Calculated properties

Crystal & Symmetry & System & Method & Remark & Result & measured \\
\hline
niobium tungsten molybdenum sulfide (NbW$_{2}$MoS$_{8}$) & P3m1 & biaxial ε$_{∥}$ = +2%, (0001) plane & GFN1-xTB (tight binding) & - & density of states N(E) averaged over approximately E$_{F}$ ± 0.4 eV 0.258 states/eV per atom; elastic strain energy 8.470 meV/atom; ⟨σ$_{∥}$⟩ (tension positive) 3.782 GPa & - \\
FeTaS4 & Cmmm & +0.5% biaxial strain in the (001) plane & DFT (PBE) & - & lattice parameter a 7.908 Å; unit cell dimension b 8.205 Å; c-axis length 3.407 Å; calculated density 5.484 g cm⁻³; average nearest-neighbor distance 2.320 Å; shortest S nearest-neighbour distance 2.245 Å & - \\
cubic WO$_{3}$ & - & - & DFT (PBEsol) & - & V/N 13.8 Å3/atom & WO3 (P21/c): volume = 13.22 Å³/atom (diffraction) \\
SnGeTe$_{2}$ & Cm & - & DFT (PBEsol) & without LO-TO splitting & highest phonon wavenumber at q = 0 (without LO–TO splitting) 147 1/cm & - \\
silver gold oxide (AgAuO) & Cmme & uniaxial strain ε = +2.4% along [100] & DFT (PBE) & - & reciprocal of the direction-averaged inverse hole effective mass 0.292 mₑ & - \\
lithium osmium iron nitride (Li$_{2}$OsFeN$_{6}$) & R$\bar{3}$ & at a pressure of 4 GPa & r²SCAN+rVV10 & - & density of states N(E) averaged over approximately E$_{F}$ ± 0.2 eV 0.372 states/eV per atom; spin polarization near the Fermi level -53.26 %; largest local magnetic moment (spin contribution) 2.131 μB & - \\
cobalt platinum nickel germanide (CoPt$_{2}$NiGe$_{4}$) & Pm & uniaxial strain ε = -0.8% along [100] & DFT (PBEsol) & - & V/N 14.5 Å3/atom & - \\
LaSbIn2O6 & P-3m1 & at 1.5 GPa & DFT (PBEsol) & - & computed band gap E$_{g}$ 0.78 eV & - \\
tungsten molybdenum sulfide (WMoS$_{4}$) & P$\bar{6}$m2 & - & GW (G₀W₀@PBE) & - & computed band gap E$_{g}$ 1.15 eV & WMoS4 (alloy, P63/mmc): band gap = 1.4 eV (photoluminescence at ambient conditions) \\
Mg2AuCu3 & R-3m & +1.5% biaxial strain in the (0001) plane & DFT (PBE) & - & out-of-plane strain normal to (0001) -1.063 % & - \\
HfTiC2 & P-6m2 & - & MACE-MPA-0 (machine-learned potential) & doubtful: it relaxed to a cell whose proportions differ from the given one's by over 8% & Voigt–Reuss–Hill shear modulus 135.3 GPa; modulus of elasticity (Hill average) 339.4 GPa; Voigt-Reuss-Hill Poisson ratio ν$_{VRH}$ 0.254; isotropic aggregate V$_{P}$ 6.741 km s⁻¹; transverse wave speed c$_{T}$ in a polycrystalline solid 3.871 km s⁻¹; Debye temperature from elastic constants 567.0 K & - \\
ruthenium phosphide (Ru$_{2}$P) & Pnma & - & r2SCAN meta-GGA & - & density of states N(E) averaged over approximately E$_{F}$ ± 0.4 eV 0.838 states/eV per atom & - \\